DFT results

| Crystal | Symmetry | System | Functional | Result | experimental value |
|---|---|---|---|---|---|
| SnS | P6_3mc | - | optB86b-vdW | magnetic moment per atom 0.00 μB per atom | - |
| Ba2SrMoO6 | C2/m | - | r2SCAN meta-GGA | mean atomic volume 15.8 A^3/atom | - |
| NaTiOF3 | Cc | - | r2SCAN meta-GGA | mean atomic volume 13.2 A^3/atom | - |
| CoICl | Pna2_1 | - | r2SCAN+rVV10 | magnetic moment per atom 0.00 μB per atom | - |
| rutile VO2 | P42/mnm | - | r2SCAN meta-GGA | bulk elastic modulus 242 GPa | VO2 (monoclinic M1, P21/c): bulk modulus 194 GPa (single crystal, 300 K, single-crystal XRD equation of state) |
| Cs2Ca2BrCl5 | I422 | - | G0W0 with spin-orbit coupling | theoretical bandgap energy 8.00 eV | - |
| Er5Rh2Zn2 | I4/mmm | - | r2SCAN meta-GGA | formation enthalpy -0.63 eV atom⁻¹ | - |
| GdPtAl | Pnma | - | r2SCAN meta-GGA | mass per unit volume 10.52 g/cm³; cohesive energy 5.61 eV atom⁻¹ | - |
| Bi4Mn2Fe2O11 | P1 | - | r2SCAN meta-GGA | theoretical bandgap energy 0.73 eV | - |
| C15 HfNi2 | Fd-3m | - | r2SCAN meta-GGA | modulus of rigidity (G) 94.9 GPa; E 245 GPa | - |
| HgCrF6 | R-3 | bands: r2scan, kelvin: 600 | r2SCAN+DMFT on the frontier bands at 600 K, paramagnetic | paramagnetic gap from DMFT on the frontier bands 3.7 eV; long-lived local moment along one axis from paramagnetic DMFT on the frontier bands 2 μ_B; z component of the instantaneous local moment in frontier-band DMFT 2 μ_B | - |
| ThTaBO6 | Cmcm | - | the learned potential PET-MAD, at its own relaxed structure and not DFT's | volume V after geometry optimisation with a machine-learned force field 13.19 A^3/atom; MLIP formation energy (MLIP-relaxed structures) -3.249 eV atom⁻¹; MLIP energy above competing phases (MLIP-relaxed structures) 96 meV atom⁻¹ | - |
| AlCrVO7 | P1 | - | r2SCAN meta-GGA | mass per unit volume 3.23 g/cm³; energy relative to the most stable decomposition products 16 meV atom⁻¹; cohesive energy 5.53 eV atom⁻¹ | - |
| AgBiTe2 | P2_1/m | - | r2SCAN+rVV10 | magnetic moment per atom 0.00 μB per atom | - |
| InGePN4 | I-4 | - | r2SCAN meta-GGA | mean atomic volume 12.4 A^3/atom | - |
| beta-Li3PO4 | Pmn2_1 | - | an optimally tuned hybrid | theoretical bandgap energy 10.28 eV | Li3PO4 (γ, Pnma): band gap 8.0 eV (single crystal) |